Computed values

MgO (space group Fm-3m) by PBEsol+D3(BJ) → atomic volume 9.2 Å^3/atom; vs experiment: volume = 9.35 Å³/atom (300 K, diffraction)